According to r2SCAN, a neutral vacant selenium site (site 4 of 7) in Al4BaSe7 [Pc, monoclinic] (24-atom cell) has a theoretical largest eigenvalue gap in the neighborhood of the Fermi level of 2.367 eV and a theoretical electronic gap between occupied and empty levels of 2.367 eV.
According to r2SCAN+D3(BJ), a neutral vacant selenium site (next to 3 Ga) in a sheet of Ga3InSSe3 (48-atom cell) has a theoretical largest eigenvalue gap in the neighborhood of the Fermi level of 1.296 eV and a theoretical electronic gap between occupied and empty levels of 1.296 eV.
At the HSE06 level, substitutional fluorine on the sulfur site (next to 3 Cd and 3 Pb) in Cd2Pb2S5Sn [R-3m, rhombohedral] (1 in 20) (remark: doubtful: the cells may differ in a second way, such as a distortion that only some of them made, so their differences needn't come from the stated change) shows a theoretical largest eigenvalue gap in the neighborhood of the Fermi level of 1.417 eV.
According to mBJ, B-tantala has a theoretical largest eigenvalue gap in the neighborhood of the Fermi level of 4.442 eV and a theoretical electronic gap between occupied and empty levels of 4.442 eV. As measured, Ta2O5 (phase not stated) has a band gap of 4.0 eV.
According to r2SCAN+SOC, t-hafnia has a theoretical largest eigenvalue gap in the neighborhood of the Fermi level of 5.188 eV and a theoretical electronic gap between occupied and empty levels of 5.188 eV. In the lab, HfO2 (P21/c) shows a band gap of 5.9 eV.
According to PBEsol+D3(BJ), substitutional chlorine on the nitrogen site in rock-salt aluminum nitride (12.5% Cl) has a theoretical largest eigenvalue gap in the neighborhood of the Fermi level of 2.640 eV and a theoretical electronic gap between occupied and empty levels of 0.000 eV. As measured, undoped AlN (wurtzite, P63mc) has a band gap of 6.2 eV (300 K, direct).
According to HSE06, K2NiF4-type Ba2O4Zr has a theoretical largest eigenvalue gap in the neighborhood of the Fermi level of 4.622 eV and a theoretical electronic gap between occupied and empty levels of 4.622 eV.
According to HSE06, neutral antisite selenium on the sulfur sublattice (site 3 of 3) in HgS3Se2Zn4 [Imm2, orthorhombic] (30-atom cell) has a theoretical largest eigenvalue gap in the neighborhood of the Fermi level of 2.032 eV and a theoretical electronic gap between occupied and empty levels of 2.032 eV.
At the HSE06 level, Ga2AlAs2Sb [P3m1] shows a theoretical largest eigenvalue gap in the neighborhood of the Fermi level of 0.293 eV and a theoretical electronic gap between occupied and empty levels of 0.293 eV.
According to r2SCAN, Sr substituting for La in rhombohedral LaGaO3 [R-3c] (1 in 8) has a theoretical largest eigenvalue gap in the neighborhood of the Fermi level of 4.427 eV and a theoretical electronic gap between occupied and empty levels of 0.000 eV. In the lab, undoped LaGaO3 (Pnma) shows a band gap of 4.4 eV.
At the HSE06 level, AlN8ScY6 [P2/m, monoclinic] shows a theoretical largest eigenvalue gap in the neighborhood of the Fermi level of 1.136 eV and a theoretical electronic gap between occupied and empty levels of 1.136 eV.
According to PBEsol, Fr2H4Mg [I4/mmm, tetragonal] has a theoretical largest eigenvalue gap in the neighborhood of the Fermi level of 2.568 eV and a theoretical electronic gap between occupied and empty levels of 2.568 eV.
At the r2SCAN level, BiIrTe [P2_13, cubic] (remark: doubtful: the k-points may have missed a band edge, or a crossing of bands) shows a theoretical largest eigenvalue gap in the neighborhood of the Fermi level of 0.755 eV and a theoretical electronic gap between occupied and empty levels of 0.755 eV.
At the r2SCAN level, a neutral Ag-on-Li antisite (site 2 of 2) in Li2AgMnCl6 [P1] (30-atom cell) shows a theoretical largest eigenvalue gap in the neighborhood of the Fermi level of 1.552 eV and a theoretical electronic gap between occupied and empty levels of 0.000 eV.
At the RS-DDH level, substitutional lithium on the antimony site in Sb2Se2Te [R-3m, rhombohedral] (1 in 26) (remark: doubtful: the k-mesh, or the interpolation on it, may be too coarse) shows a theoretical largest eigenvalue gap in the neighborhood of the Fermi level of 0.542 eV.
At the HSE06 level, a neutral vacant sulfur site (next to 4 Pb and 2 Sn) in Pb3S4Sn [P-1, triclinic] (32-atom cell) shows a theoretical largest eigenvalue gap in the neighborhood of the Fermi level of 0.501 eV and a theoretical electronic gap between occupied and empty levels of 0.501 eV.